DFT results

Calculations on LaTaOs4Ge3 in I4mm with r²SCAN yield a computed VBM–CBM gap of 0.00 eV.
With HSE06, we obtain for potassium bismuth sulfide in Fd-3m, cubic a computed VBM–CBM gap of 2.29 eV. When KBiS2 (R-3m) is measured, the optical gap is 1.55 eV (at room temperature, by diffuse reflectance, on a powder).
With r2SCANh, we obtain for calcium zinc oxysulfide in P3m1, trigonal a computed VBM–CBM gap of 3.97 eV. In experiments on CaZnOS (P63mc), the band gap is 3.7 eV (experimental value quoted from Sambrook et al. 2007).
With HSE06, we obtain for Sr3Al2As4 in C2/c, monoclinic a computed VBM–CBM gap of 1.78 eV.
With r2SCAN+rVV10, we obtain for La4I9Br3 in Pm a computed VBM–CBM gap of 2.24 eV.
Calculations on sodium carbide in Immm, orthorhombic with GW (G0W0@r2SCAN) yield a computed VBM–CBM gap of 6.24 eV.
With r2SCAN+D4, we obtain for (HCl)(C6HO2Cl3) in P1 a computed VBM–CBM gap of 1.19 eV.
Calculations on SmIr2P2 in P4/nmm with r²SCAN (remark: 4f levels left out) yield a computed VBM–CBM gap of 0.00 eV.
Calculations on WBO4 in I4_1/amd, tetragonal with r2SCANh yield a computed VBM–CBM gap of 1.68 eV.
Calculations on CaC2 in P3121 with HSE06 yield a computed VBM–CBM gap of 3.81 eV.
Calculations on gallium oxychloride in Pca2_1, orthorhombic with DD-RSH-CAM with spin-orbit coupling yield a computed VBM–CBM gap of 6.45 eV.
Calculations on ZnAsO2Cl in P2_1, monoclinic with HSE06+D3 yield a computed VBM–CBM gap of 4.32 eV.
Calculations on bismuth(III) oxide in R-3c, rhombohedral with r2SCAN+rVV10 yield a computed VBM–CBM gap of 2.46 eV. In the lab, Bi2O3 (β) shows a band gap of 2.75 eV (powder, particles about 150 nm).
Calculations on barium oxide in Cmcm, orthorhombic with PBE yield a computed VBM–CBM gap of 1.83 eV. Measurements on BaO (rocksalt, Fm-3m) find a band gap of 4.0 eV.
With r²SCAN, we obtain for BaGdMoO4 in Cmcm, orthorhombic a computed VBM–CBM gap of 0.97 eV.
Calculations on Lu2HfO4F2 in P-3m1, trigonal with HSE06 yield a computed VBM–CBM gap of 6.40 eV.